monoclinic AsFeO4 / r2SCAN+rVV10, with HSE06's ε∞ / static dielectric constant: 10
orthorhombic CdGeIn2N4 [No. 31] / r2SCAN meta-GGA / static dielectric constant: 12
trigonal Ga3Ge2NbO14Sr3 [No. 150] / r2SCAN meta-GGA / static dielectric constant: 15
zircon-type O4ScV [No. 141] / r2SCAN meta-GGA / static dielectric constant: 18
cubic Mg3NiO4 [No. 221] / r2SCAN+U, with HSE06's ε∞ / static dielectric constant: 10
cubic BaO3Sn / r2SCAN meta-GGA / static dielectric constant: 18; vs expt.: static permittivity 18 (cubic perovskite)
cubic BC4CuN4 [No. 215] / r2SCAN meta-GGA / static dielectric constant: 3
rhombohedral AgLaO2 [No. 166] / B3LYP / static dielectric constant: 12
tetragonal MgO6Ta2 [No. 136] / HSE06 hybrid DFT / static dielectric constant: 31; vs expt.: static permittivity 28 (powder, microwave dielectric measurement)
AsO2 [Pnma] / r2SCAN+rVV10 / static dielectric constant: 10
α-O6SrTa2 / HSE06 hybrid DFT / static dielectric constant: 49; vs expt.: O6SrTa2 (phase not stated): static permittivity 110
tetragonal Cu2O2Sr [No. 141] / r2SCAN meta-GGA / static dielectric constant: 14
orthorhombic BaNb2O6 [No. 20] / HSE06 hybrid DFT / static dielectric constant: 48; vs expt.: BaNb2O6 (orthorhombic): static permittivity 30 (ceramic, at microwave frequencies)
monoclinic MgO6Sr2Te [No. 12] / HSE06 hybrid DFT / static dielectric constant: 15
triclinic ordered Hf0.75Ti0.25O2 [No. 2] / r2SCAN meta-GGA / static dielectric constant: 24
alpha-Hg2MoO4 / r2SCAN+D4 / static dielectric constant: 17